Simulation summary

ordered Hg<sub>0.2</sub>Zn<sub>0.8</sub>S<sub>0.6</sub>Se<sub>0.4</sub> (Cm), -1% biaxial strain in the (0001) plane | WC | volume: 21.7 Å³ per atom
NiSi (P63/mmc) | DFT-PBEsol | volume: 15.0 Å³ per atom; vs experiment: NiSi (Pnma): volume 12.15 Å³/atom (diffraction)
HfNiSi<sub>2</sub> (Pmma), at 12 GPa | DFT-r2SCAN | volume: 13.9 Å³ per atom
GaAl<sub>2</sub>N<sub>2</sub>P (P2<sub>1</sub>) | PBEsol+D3 | volume: 13.4 Å³ per atom